Calculated properties

## Ge₇N₁₀Sr [#7]
HSE06 results
volume: 13.9 Å³/atom

## baddeleyite-type niobium oxynitride
HSE06 results
volume: 10.6 Å³/atom
observed: volume 10.65 Å³/atom (diffraction)

## GeO₆Ti₂ [#136]
r2SCAN+U results
volume: 10.1 Å³/atom

## CaLaP₃S₁₂SiSn₂ [#1]
SCAN results
volume: 23.1 Å³/atom

## MgSb2O4 [P42/mbc]
r²SCAN results
volume: 15.4 Å³/atom

## ordered Mg₀.₇₅Zn₀.₂₅TiO₃ [#146]
r²SCAN results
volume: 10.2 Å³/atom

## K3NaMg2Si2O8 [Pc]
r2SCAN+rVV10 results
volume: 13.7 Å³/atom

## Ir₃Ti₂Zr₃ [#193]
PBEsol results
volume: 17.4 Å³/atom

## NiO₃₆Sr₁₈Ti₈ [#69]
r²SCAN results
volume: 13.4 Å³/atom

## BiLa₃O₃ [#15]
r²SCAN results
volume: 24.8 Å³/atom

## InGaSe2Cl2 [P21]
HSE06 results
volume: 31.1 Å³/atom

## As₅Cd₂GaSSi₂Zn [#1]
HSEsol results
volume: 22.6 Å³/atom

## O₆Pt₂Ti [#58]
r2SCAN+U results
volume: 10.7 Å³/atom

## Cu₂MgS₄Ti [#82]
r²SCAN results
volume: 19.6 Å³/atom

## HgTe6 [C2]
r2SCAN+rVV10 results
volume: 33.3 Å³/atom

## AuCa₂O₃ [#12]
r2SCAN+rVV10 results
volume: 13.8 Å³/atom

## tin disulfide (SnS₂) [#227]
r2SCAN+rVV10 results
volume: 23.2 Å³/atom

## cubic double perovskite strontium aluminum niobate
HSE06 results
volume: 11.7 Å³/atom

## SnGe3Si4 [I-42m]
r²SCAN results
volume: 22.7 Å³/atom

## Al₂N₃W [#139]
r²SCAN results
volume: 9.2 Å³/atom

## Cs₃GaLiSb₃Zn [#174]
HSE06+D3 results
volume: 34.9 Å³/atom

## AlAuTe₂ [#122]
r²SCAN results
volume: 30.0 Å³/atom

## Ir₂O₆Sr [#162]
r²SCAN results
volume: 14.1 Å³/atom

## INSeSnTh [#59]
HSE06 results
volume: 28.9 Å³/atom